First-principles data

[DFT-HSE06] zinc metagermanate ilmenite: V/N = 9.9 A^3/atom
[DFT-r2SCAN] CsSn₂BS₆ in P1: V/N = 26.2 A^3/atom
[DFT-HSE06] Li6LuSb3 in R-3m: calculated band gap = 0.50 eV
[DFT-PBE] lead zirconate titanate 50/50 (Pb₂ZrTiO₆) in P4mm: calculated E_g^dir = 2.60 eV
[DFT-r2SCAN] AcMnGe in P4/nmm: heat of formation = -0.60 eV/atom
[PBEsol+DMFT at 600 K, paramagnetic] pyroxene CaMnGe₂O₆: largest unscreened (instantaneous) local moment along one axis within DMFT = 4.86 μ_B, largest PM-state long-lived site magnetic moment along one axis calculated with DMFT = 4.8 μ_B, E_g (DMFT, paramagnetic) = 2.8 eV; vs observed: band gap = 3.44 eV (powder, diffuse reflectance)
[DFT-r2SCAN] MgZnMn₃Ti₃O₁₂ in R3: V/N = 10.2 A^3/atom
[DFT-r2SCAN] thallium(III) oxychloride (TlOCl) in Pmmn: mass per unit volume = 6.44 g/cm³, decomposition energy ΔE_d (compound minus competing phases) = 0 meV per atom, crystal binding energy relative to isolated atoms = 2.91 eV/atom
[PBE+U linear response, Monte Carlo] manganese monotelluride (MnTe) in P4/nmm, transition: Néel: T_N (linear response) = 253 K; vs observed: MnTe (phase not stated): Néel temperature = 307 K (hexagonal layers of Mn ions)
[DFT-r2SCAN] beta-NaFeO2-type lithium indium disulfide: net magnetic moment μ = 0.00 μ_B/atom
[r2SCAN+rVV10] BiInTe₃ in R3m: calculated E_g (freestanding monolayer) = 0.93 eV
[DFT-r2SCAN] Sr₃Mg₃W₂O₁₂ in Ia3̄d: mass per unit volume = 5.61 g/cm³, crystal binding energy relative to isolated atoms = 5.94 eV/atom